Simulation summary

Within DFT-PBEsol, CuO (P63mc) is found to have an elastic constant C13 of 143.8 GPa, an elastic constant C33 of 278.7 GPa, an elastic constant C44 of 18.23 GPa, a Poisson's ratio (Hill average) of 0.437, a longitudinal speed of sound in a polycrystal of 5.431 km/s and a transverse speed of sound in a polycrystal of 1.814 km/s. Experimentally, CuO (C2/c) has a Poisson's ratio of 0.31 (polycrystal, measured elastic data extrapolated to full density).

TiSiS4 (P-4m2) was studied in DFT (LDA), where its elastic constant C13 equals 12.22 GPa, its elastic constant C33 equals 41.61 GPa, its elastic constant C44 equals 10.19 GPa and its Poisson's ratio (Hill average) equals 0.285.

ordered GaTe0.5Se0.5 (P63mc, no. 186) was studied in PBE+D3(BJ), where its elastic constant C13 equals 11.16 GPa, its elastic constant C33 equals 37.55 GPa, its elastic constant C44 equals 9.13 GPa and its Poisson's ratio (Hill average) equals 0.254.

Within DFT-PBEsol, NiRhAl2 intermetallic (P4/mmm, no. 123) is found to have an elastic constant C13 of 160.9 GPa, an elastic constant C33 of 246.2 GPa, an elastic constant C44 of 122.9 GPa, a Drude plasma energy (mean over directions) of 5.298 eV, a Drude plasma energy (in the basal plane) of 5.339 eV and a Drude plasma energy (along c) of 5.215 eV.

ScInN2 (R-3m) was studied in DFT-PBE, where its elastic constant C13 equals 88.84 GPa, its elastic constant C33 equals 339.5 GPa, its elastic constant C44 equals 76.90 GPa, its Poisson's ratio (Hill average) equals 0.264, its longitudinal speed of sound in a polycrystal equals 7.024 km/s and its transverse speed of sound in a polycrystal equals 3.978 km/s.

TaIrCo2 intermetallic (P4/mmm, no. 123) was studied in DFT-PBEsol, where its elastic constant C13 equals 202.1 GPa, its elastic constant C33 equals 445.6 GPa, its elastic constant C44 equals 207.8 GPa, its Poisson's ratio (Hill average) equals 0.265, its longitudinal speed of sound in a polycrystal equals 5.689 km/s and its transverse speed of sound in a polycrystal equals 3.219 km/s.

ReSSe (R3m) was studied in rev-vdW-DF2, where its elastic constant C13 equals 32.42 GPa, its elastic constant C33 equals 53.57 GPa and its elastic constant C44 equals 12.43 GPa.

ordered Sr0.5Ca0.5S (P4/mmm, no. 123) was studied in rVV10, where its elastic constant C13 equals 20.46 GPa, its elastic constant C33 equals 126.1 GPa, its elastic constant C44 equals 29.01 GPa, its Poisson's ratio (Hill average) equals 0.229, its longitudinal speed of sound in a polycrystal equals 5.798 km/s and its transverse speed of sound in a polycrystal equals 3.439 km/s.